Simulation summary

| compound | symmetry | case | expt. | method | result |
|---|---|---|---|---|---|
| 2H-AuAlO2 | P63/mmc | - | - | SevenNet-l3i5 (machine-learned potential) | frequency of the lowest Γ-point optical mode (negative values denote imaginary frequencies) 53.79 cm⁻¹ |
| BiCd2 | P6_3/mmc | - | - | PET-OMAD-S (machine-learned potential) | frequency of the lowest Γ-point optical mode (negative values denote imaginary frequencies) 22.82 cm⁻¹ |
| K5SCl3 | P-62m | - | - | PET-OMAD-S (machine-learned potential) | frequency of the lowest Γ-point optical mode (negative values denote imaginary frequencies) -50.23 cm⁻¹ |
| rock-salt ZrN | Fm-3m | +2.25% uniaxial strain along [001] | - | PET-OMAD-S (machine-learned potential) | frequency of the lowest Γ-point optical mode (negative values denote imaginary frequencies) 441.1 cm⁻¹ |
| CdCaGeP2 | P6_3mc | [11-20] axis strained by +2%, remaining dimensions unchanged | - | SevenNet-l3i5 (machine-learned potential) | frequency of the lowest Γ-point optical mode (negative values denote imaginary frequencies) 22.98 cm⁻¹ |
| ordered Na0.75Li0.25I | R-3m | - | - | PBE | frequency of the lowest Γ-point optical mode (negative values denote imaginary frequencies) 31.32 cm⁻¹ |
| MgNaAs | P4/nmm | - | - | PBE | frequency of the lowest Γ-point optical mode (negative values denote imaginary frequencies) 82.13 cm⁻¹ |
| SnPbSeTe | R3m | at 2 gigapascals | - | PET-OMAD-S (machine-learned potential) | frequency of the lowest Γ-point optical mode (negative values denote imaginary frequencies) 58.11 cm⁻¹ |
| Ga2InAs3 | I-4m2 | biaxially strained by -1.6% in the (001) plane | - | RPBE | frequency of the lowest Γ-point optical mode (negative values denote imaginary frequencies) 56.37 cm⁻¹ |
| Sr2PbTiO6 | I4/m | - | - | MACE-MPA-0+D3(BJ) (machine-learned potential) | frequency of the lowest Γ-point optical mode (negative values denote imaginary frequencies) -71.55 cm⁻¹ |
| In2PAs | P-4m2 | +2% biaxial strain in the (110) plane | - | PET-OMAD-S (machine-learned potential) | frequency of the lowest Γ-point optical mode (negative values denote imaginary frequencies) 59.16 cm⁻¹ |
| Ni6BAs2 | P-62m | - | - | MACE-MPA-0 (machine-learned potential) | frequency of the lowest Γ-point optical mode (negative values denote imaginary frequencies) 102.1 cm⁻¹ |
| CdI2-type magnesium iodide | P-3m1 | biaxially strained by +1.2% in the (0001) plane | - | PBE+D3(BJ) | frequency of the lowest Γ-point optical mode (negative values denote imaginary frequencies) 66.16 cm⁻¹ |
| wurtzite InN | P63mc | +3% biaxial strain in the (10-10) plane, other dimensions held | - | GFN1-xTB (tight binding) | frequency of the lowest Γ-point optical mode (negative values denote imaginary frequencies) 70.00 cm⁻¹ |
| hexagonal tungsten mononitride | P-6m2 | - | - | r²SCAN | frequency of the lowest Γ-point optical mode (negative values denote imaginary frequencies) 475.2 cm⁻¹ |
| zinc-blende copper(I) chloride | - | [001] axis strained by +2%, remaining dimensions unchanged | - | RPBE | frequency of the lowest Γ-point optical mode (negative values denote imaginary frequencies) 87.54 cm⁻¹ |
| ordered Mg0.4Zn0.6O | Cm | - | - | rigid-ion Morse (force field) | frequency of the lowest Γ-point optical mode (negative values denote imaginary frequencies) 116.8 cm⁻¹ |
| scheelite-type KTcO4 | I41/a | at 3 GPa | - | MACE-MPA-0 (machine-learned potential) | frequency of the lowest Γ-point optical mode (negative values denote imaginary frequencies) 81.01 cm⁻¹ |
| Pd2CaSi2 | I4/mmm | - | - | SevenNet-l3i5 (machine-learned potential) | frequency of the lowest Γ-point optical mode (negative values denote imaginary frequencies) 105.9 cm⁻¹ |
| zirconium dioxide | P4_2/nmc | - | electronic permittivity = 4.9 (tetragonal, average over directions); ZrO2 (baddeleyite, P21/c): size of the birefringence = 0.07 (single crystal, at 589 nm); ZrO2 (tetragonal, P42/nmc): refractive index = 2.05 (film, visible region, approximate) | PBEsol | frequency of the lowest Γ-point optical mode (negative values denote imaginary frequencies) 117.5 cm⁻¹; direction-averaged optical dielectric constant 5.594; n∞ (orientational average) 2.365; birefringence Δn (ne − no) -0.128 |
| zinc-blende ZnS | F-43m | under uniaxial strain of -1% in the [110] direction | unstrained ZnS (F-43m): refractive index = 2.34 (at 671 nm); unstrained ZnS (cubic, F-43m): electronic permittivity = 5.13 | PBE | frequency of the lowest Γ-point optical mode (negative values denote imaginary frequencies) 261.5 cm⁻¹; direction-averaged optical dielectric constant 5.921; n∞ (orientational average) 2.433 |
| FeCoMnNi | Pmmm | - | - | MACE-MPA-0 (machine-learned potential) | frequency of the lowest Γ-point optical mode (negative values denote imaginary frequencies) 177.3 cm⁻¹ |
| Au2LiKS2 | Amm2 | +1.6% (001) biaxial strain, out-of-plane dimension fixed | - | r2SCAN+D3(BJ)-ATM | frequency of the lowest Γ-point optical mode (negative values denote imaginary frequencies) -171.2 cm⁻¹ |
| ordered InSb0.25As0.75 | P-43m | biaxially strained by +3% in the (001) plane | - | PBE | frequency of the lowest Γ-point optical mode (negative values denote imaginary frequencies) 46.82 cm⁻¹ |